DFT results

| formula | symmetry | system | theory | result | experimental value |
|---|---|---|---|---|---|
| NaYBi | I4/mmm | (100) surface, 9.0 Å film | MACE-MPA-0 (machine-learned potential) | surface energy per unit area 0.60 J/m^2 | - |
| rock-salt ZnO | - | - | PBE | bulk elastic modulus 166 GPa | bulk modulus = 202.5 GPa (powder, 300 K, high-pressure X-ray diffraction) |
| Cd3ZnSe2Te2 | Cm | - | PBE | m_e* 0.05 m₀ | - |
| Ca2SbCl | P3m1 | (11-20) slab, thickness t = 9.2 Å | HSE06@PBE | conduction band minimum below the vacuum level 2.46 eV | - |